Compound, Space group, System, Functional, Remark, Computed bandgap energy [eV], measured
V5AuC2, Immm, -, HSE, -, 0.00, -
CsKH2Cl4, I422, with the lattice vectors of CsKH2Br4, TPSSh, -, 6.11, -
LiNbO3-type ZnSnO3, R3c, under uniaxial strain of +3.6% in the [1-100] direction, DSH, -, 3.85, unstrained ZnSnO3 (R3c): band gap = 3.4 eV
ZrSeTe, C2/m, -, HSE, -, 0.00, -
PbNiC2O6, R-3m, at p = 5 GPa, M05-2X, "doubtful: the k-points may have missed a band edge, or a crossing of bands", 7.67, -
RbKBa2P2, P-4m2, -, DD-RSH-CAM, -, 1.94, -
IrCuZn6, Pmm2, -, optB86b-vdW, -, 0.00, -
RbYIn2I6, R3, -, DD-r2SCANH, -, 4.09, -
CTe2, Pbcn, at p = 1 GPa, PBEsol0, -, 1.58, -
UIrGa5, P4/mmm, +0.5% uniaxial strain along [100], DFT-LDA, -, 0.00, -
TaSn3S2Se6, P3m1, at p = 1.5 GPa, r2SCAN+D3(BJ), -, 0.00, -
Sr3WO6, C2/m, under biaxial strain of +1% in the (010) plane, HSE, -, 4.42, -
CoI3, C2/m, -, HSE, -, 1.61, -
Sc3Hf2N4, R-3m, under uniaxial strain of +1% in the [0001] direction, HSE, -, 0.00, -
Pd3CuIn2, P3m1, -, HSE, -, 0.00, -
beta-WB, -, -, HSE, -, 0.00, "band gap = 0 eV (a metal, no gap)"
Ba4PTe2Br, I4/mmm, -, WC, -, 0.69, -
LaSe2, Pma2, -, TM, -, 0.21, "LaSe2 (P21/c): band gap = 1.06 eV (film, optical transmission)"
BaCa3Rh6Cu2, R3m, -1.2% uniaxial strain along [0001], HSE, -, 0.00, -
WCo3, Pm-3n, -, DFT-LDA, -, 0.00, -
B1 CdS, -, -, r2SCANh, -, 1.31, "CdS (wurtzite, P63mc): band gap = 2.41 eV (direct)"
HfMoSi, Pnma, -, PBEsol+DMFT, -, 0.00, -
C6H6O4, P2_1, -, HSE06+D3, -, 4.85, -
V3In, P4/mmm, -, r²SCAN, -, 0.00, "V3In (phase not stated): band gap = 0 eV (a metal, no gap)"